[PBEsol] orthorhombic Mo2N (space group Pmmn): volume = 12 Å³/atom [observed: Mo2N (I41/amd): volume = 11.76 Å³/atom (diffraction)]
[HISS] rhombohedral Sn2SiGe2 (space group R3m), at a pressure of 8 GPa: volume = 24 Å³/atom
[HSE06] A15 IrV3, +3.6% (111) biaxial strain: volume = 14 Å³/atom [observed: unstrained IrV3 (Pm-3n): volume = 13.70 Å³/atom (diffraction)]
[r2SCAN] monoclinic ZnMg2O3 (space group Cc), +2.4% (001) biaxial strain: volume = 12 Å³/atom
[LDA] tetragonal Sr2PBr (space group I41/amd): volume = 29 Å³/atom
[PET-MAD-S 1.6+D3(BJ) (machine-learned potential)] ZnSnSb2 (space group I-42d), -3% uniaxial strain along [110]: volume = 30 Å³/atom
[HSE06] orthorhombic PtSi, +2% [001] uniaxial strain: volume = 15 Å³/atom [observed: unstrained PtSi (Pnma): volume = 14.95 Å³/atom (diffraction)]
[r2SCAN] hexagonal AuBaGe (space group P-6m2): volume = 28 Å³/atom
[N12] tetragonal Ga4Pt3Ba (space group P4/mmm): volume = 19 Å³/atom
[HSE06] orthorhombic Pb2Cs2I2Cl3Br (space group Amm2): volume = 41 Å³/atom
[rVV10] monoclinic Ge2S3 (space group C2/m) (remark: doubtful: it relaxed to a cell whose proportions differ from the given one's by over 8%): volume = 20 Å³/atom
[SevenNet-l3i5 (machine-learned potential)] monoclinic Sn2BaO3 (space group C2/c): volume = 22 Å³/atom
[r2SCAN+D3(BJ)] trigonal TiP2O6F2 (space group P-3): volume = 13 Å³/atom
[r2SCAN] Cs2CaCdBi2 (space group P-4m2): volume = 42 Å³/atom
[HSE06] D019 Fe3Sn (space group P63/mmc): volume = 15 Å³/atom [observed: volume = 13.98 Å³/atom (diffraction)]
[optB88-vdW] orthorhombic PtLa2Ge (space group Amm2): volume = 27 Å³/atom